Calculated properties

r²SCAN predicts that KBa2SbO5 (Immm) (remark: without LO-TO splitting) has an ω_max(Γ) of 618 1/cm.

SevenNet-0 (machine-learned potential) gives Pt2In (P-1) an atomic volume of 17.3 A^3/atom.

SevenNet-l3i5 (machine-learned potential) predicts that CaInFeF6 (P312) has an incompressibility of 27 GPa.

DSH gives rock salt AlN a theoretical band gap of 6.62 eV. In experiments on AlN (phase not stated), the band gap is 6.0 eV (gate dielectric).

HSEsol gives Ba4Zn (I4/m) a theoretical band gap of 0.00 eV.

SOGGA11 predicts that Li2Ni4As3P (Amm2) has a ΔE_f of -0.53 eV atom⁻¹.

r²SCAN gives HfMgB4 (P6/mmm) (2 + 2 superlattice) an intrinsic resistivity at 300 K of 8.8 micro-ohm cm.

HSE06 predicts that Ag4Sn2S2Te3Se (P1) (remark: doubtful: it includes the strain energy of another functional's geometry) has a formation energy referenced to the Cmc21 phases of Ag2SnSSe2 and Ag2SnSTe2 of 2.117 meV/atom.

r2SCAN0 gives SrCaIn4O8 (F-43m) (in the unit cell of SrCaSc4O8) a theoretical band gap of 4.85 eV.

r2SCAN+D4 predicts that MgCd3S2Se2 (Fmm2) has an average high-frequency dielectric constant of 5.340 and a mean long-wavelength refractive index of 2.311.

HSE06 gives LaPdSi (I41md) (+2.25% [110] uniaxial strain) a density of electronic states g(E) within roughly 0.2 eV on either side of the Fermi level of 0.466 states/eV per atom, a strain energy of 3.217 meV/atom and a uniaxial stress σ (positive in tension) of 2.009 GPa.

PBEsol predicts that Zn5Ge (C2/m) has a mean distance between the Zn site and its first-shell neighbors of 2.828 Å.

PBEsol gives Zr4PdAg3 (P4/mmm) an atomic volume of 18.6 A^3/atom.

r2SCAN+SOC predicts that CaPdBr5 (C2/c) has a ΔE_f of -1.29 eV atom⁻¹.

rVV10 predicts that ordered In0.5Ga0.5Se (P3m1) (1.5 GPa) has a frequency of the lowest Γ-point optical mode (negative values denote imaginary frequencies) of 24.46 1/cm.

r2SCAN+D3(BJ) gives MoSTe (R3m) a theoretical band gap of 0.59 eV.

HISS gives MgCd4Hg3Se8 (P3m1) a theoretical smallest valence-to-conduction band gap at the same k-point of 1.083 eV.

PBEsol gives TeO3 (R-3c) ((11-20) plane strained biaxially by -4.5%) an atomic volume of 10.8 A^3/atom. Experimentally, unstrained TeO3 (R-3c) has a volume of 11.27 Å³/atom (diffraction).

LAK predicts that MgScTa (I4mm) has an atomic volume of 21.5 A^3/atom.

PET-OMAD-S (machine-learned potential) gives PdInAgCu (P4mm) an atomic volume of 15.9 A^3/atom.

r²SCAN predicts that AgCuCdSiSe4 (I-4) (in the unit cell of AgCuZnSiSe4) has an average nearest-neighbour interatomic distance of 2.365 Å and a Cd-site bond length averaged over the 4 nearest neighbours of 2.613 Å.

BLYP gives LaIrNi (P-6m2) (remark: doubtful: the average over energy may be far from the value at the Fermi level itself, and can even change the other way) a density of electronic states g(E) within roughly 0.2 eV on either side of the Fermi level of 0.644 states/eV per atom.

rVV10 gives HfSeTe (P-3m1) a density of electronic states g(E) within roughly 0.2 eV on either side of the Fermi level of 0.251 states/eV per atom.

PBEsol predicts that BaRh2As (R-3m) (in the unit cell of BaRh2Sb) (remark: without LO-TO splitting) has an ω_max(Γ) of 157 1/cm.